compound & space group & system & measured & method & remark & result \\
\hline
copper indium disulfide (110) & Pnma & 9.2 Å thick & CuInS2 (chalcopyrite, I-42d): electron affinity = 4.04 eV & r2SCAN+D3(BJ) & - & E$_{vac}$ − E$_{CBM}$ 4.67 eV \\
Ta$_5$C$_2$N$_3$ & P-6m2 & neutral point defect Va$_{\mathrm{Ta}}$ (next to 3 C and 3 N), 40-atom supercell, referenced to the pure elements & - & r2SCAN & - & E$_f$ 3.78 eV \\
Pd$_{12}$AuSn$_3$ & P4/mmm & point defect Co$_{\mathrm{Pd}}$ (site 2 of 5), substituted fraction x = 1/24 & - & r2SCAN & - & substitution energy 0.91 eV \\
Ti$_3$Cu$_4$Si$_2$ (10-10) & P-62m & 10.5 Å thick & - & HSE06 & - & density of electronic states g(E) within roughly 0.2 eV on either side of the Fermi level 0.360 states/eV per atom \\
wolframite-type FeVO4 & P2/c & - & - & PBEsol & not the ground state & smallest interatomic separation 1.744 Å \\
BaAuO2 & R-3m & - & - & PBEsol & - & volume 22.9 Å^3/atom \\
PdNiF$_6$ (11-20) & R-3 & 9.8 Å thick & - & HISS & - & valence band maximum below the vacuum level 10.99 eV \\
Li4OsH6 & R-3c & Co substituting for Os, 1 in 4 & - & MS1 & - & substitution energy 0.48 eV \\
In3PAs2 & I-4m2 & (100) surface, 8.5 Å film & bulk In3PAs2 (alloy, F-43m): band gap = 0.7 eV (0 K, transmission edge and photoluminescence) & HSE06 & - & theoretical direct gap E$_g$,dir 1.615 eV \\
InTeS & P21/c & - & - & r2SCAN & - & volume 28.3 Å^3/atom \\
UPS & P4/nmm & neutral point defect Va$_{\mathrm{P}}$, 24-atom simulation cell & - & HSE06 & doubtful & total magnetic moment per cell 18.62 μB \\
WFePt$_2$ (100) & I4/mmm & 7.5 Å thick & - & PBEsol & - & average nearest-neighbor distance 2.563 Å; height difference between the highest and lowest nuclei in the film 5.631 Å; smallest interatomic separation 2.492 Å \\
TaIrCo & P63/mmc & (10-10) surface, 7.3 Å film & - & HSE06 & doubtful: it includes the strain energy of another functional's geometry & surface energy 2.68 J m⁻² \\
Ru$_3$Co$_2$Ni$_2$ (10-11) & R-3m & 8.9 Å thick & - & BEEF-vdW & doubtful & vacuum work function 4.86 eV \\
Sc6Sb2P & P-62m & - & - & vdW-DF-cx & - & formation enthalpy -0.95 eV per atom \\
FePt$_6$Pd & P4/mmm & neutral point defect Va$_{\mathrm{Pd}}$, 32-atom supercell, referenced to the pure elements & - & MACE-MPA-0 (machine-learned potential) & - & E$_f$ 0.93 eV \\
Zr$_8$C$_4$N$_3$O & R-3m & neutral point defect Va$_{\mathrm{N}}$, 32-atom simulation cell & - & r2SCAN & - & average outward displacement of the defect's nearest neighbors 0.049 Å; maximum atomic displacement in the host lattice 0.060 Å \\
In$_5$Ga$_2$As$_2$Sb$_5$ & R3m & neutral point defect Va$_{\mathrm{Sb}}$ (site 3 of 5), 42-atom simulation cell & - & r2SCAN & - & density of electronic states g(E) within roughly 0.4 eV on either side of the Fermi level 0.096 states/eV per atom \\
In$_2$HfSe$_3$ & P2$_1$/m & - & - & rVV10 & doubtful: the gap is so narrow that the bands may be crossed or inverted & theoretical E$_g$ 0.14 eV \\
HfTe (11-20) & P-6m2 & 5.5 Å thick & - & HSEsol & doubtful: it includes the strain energy of another functional's geometry & surface energy 1.13 J m⁻² \\
Cd6SSeTe4 & Cm, No. 8 & neutral tellurium vacancy defect (site 2 of 4), 24-atom cell & - & PBEsol & - & theoretical largest gap near E$_F$ 0.713 eV; theoretical HOMO-LUMO energy gap ΔE$_{HL}$ 0.713 eV \\
Ni$_3$AgCu$_2$Al$_8$ & Pm & - & - & r2SCAN & doubtful: it includes the strain energy of another functional's geometry & formation enthalpy -0.20 eV per atom \\
Nb$_3$V$_2$CN$_4$ & P3m1 & point defect Ta$_{\mathrm{Nb}}$ (site 1 of 3), substituted fraction x = 1/12 & - & HSE06 & - & substitution energy -0.04 eV \\
Ca$_3$TaN$_3$ (001) & Cmcm & 12.7 Å thick & - & rSCAN & doubtful: it includes the strain energy of another functional's geometry & surface energy 0.85 J m⁻² \\
Mg2Si & Fm-3m & Se substituting for Si, 1 in 16 & - & vdW-DF & doubtful & total magnetic moment per cell 0.136 μB; maximum atom-resolved spin moment 0.007 μB \\
Ti$_2$Zn$_5$Sn & Pbam & point defect Zr$_{\mathrm{Ti}}$, substituted fraction x = 1/8 & - & r2SCAN+rVV10 & - & substitution energy -0.31 eV \\
xifengite (Fe$_5$Si$_3$) & - & point defect Pd$_{\mathrm{Fe}}$ (15-fold site), substituted fraction x = 1/20 & - & r2SCAN & - & cell length a 6.729 Å; lattice parameter c 4.673 Å; mean dopant-site bond length (CN = 15) 2.735 Å; ΔV/V (per-atom volumes) 1.050 % \\
MgZr$_2$In (100) & I4/mmm & 10.9 Å thick & - & HSE06 & doubtful: it includes the strain energy of another functional's geometry & surface energy 1.48 J m⁻² \\
In4SnTe5 & I4/mmm & (001) surface, 15.5 Å film & - & HSE06 & doubtful: it includes the strain energy of another functional's geometry & surface energy 0.18 J m⁻² \\
Mg3Au12In & P4/mmm & Ga substituting for Au (site 4 of 5), 1 in 24 & - & optB88-vdW & doubtful: it includes the strain energy of another functional's geometry & substitution energy 0.18 eV \\
Zr$_3$S$_4$Te$_2$ & P3m1 & neutral point defect Va$_{\mathrm{Zr}}$ (site 3 of 3), 36-atom supercell, referenced to the pure elements & - & r2SCAN & doubtful: it includes the strain energy of another functional's geometry & E$_f$ 5.13 eV \\
MgMoF6 & C2/m & sheet, 1 layer & - & r2SCAN+D3(BJ)-ATM & - & formation enthalpy -3.02 eV per atom \\